Calculated properties

With PET-OMat-S+D3(BJ) (machine-learned potential), we obtain for silicon(IV) sulfide (SiS2) (P42/nmc) a volume of 20.4 Å³/atom. Measurements on SiS2 (I-42d) find a volume of 21.34 Å³/atom (diffraction).
Calculations on NaGa3 (Fm-3m) with r2SCAN+D4 yield a volume of 18.6 Å³/atom.